| Crystal | Symmetry | System | Method | Result | observed |
|---|---|---|---|---|---|
| cupric oxide | No. 131 | (101) surface, film thickness 7.6 Å | vdW-DF-cx | vacuum work function 5.50 eV | CuO (C2/c): work function 5.34 eV (photoemission) |
| Ga3Al3P5As | No. 1 | - | DFT (PBEsol) | calculated largest Eg near the Fermi energy 1.422 eV; calculated HOMO-LUMO energy gap ΔEHL 1.422 eV | - |
| LiSr3SbO6 | No. 167 | neutral Sr vacancy, 44-site supercell | r2SCAN meta-GGA | total spin moment ms of the cell 2 μ_B; maximum local spin moment 0.144 μ_B | - |
| BiSbSe2Te | No. 160 | 2D form, 2 layers thick | DFT (PBEsol) | calculated smallest valence-to-conduction band gap at the same k-point 0.441 eV | bulk BiSbSe2Te (tetradymite solid solution, R-3m): band gap 0.3 eV (77 K, scanning tunneling spectroscopy) |
| carbon | No. 96 | - | PET-MAD-S 1.6 (machine-learned potential) | volume per atom 5.6 Å³ per atom | C (Fd-3m): volume 5.67 Å³/atom (diffraction) |
| rutile germania | - | (100) surface, film thickness 11.1 Å | HSE06@PBE | conduction band minimum below the vacuum level 5.95 eV | - |
| CaFI | No. 194 | (11-20) surface, film thickness 11.0 Å | DFT (PBE) | conduction band minimum below the vacuum level 2.14 eV | - |
| Ti5Nb2C3N4 | R3m | O substituting for N (site 4 of 4), 8.33% O | DFT-LDA | N(E) within ~0.4 eV of EF 0.349 states/eV per atom | - |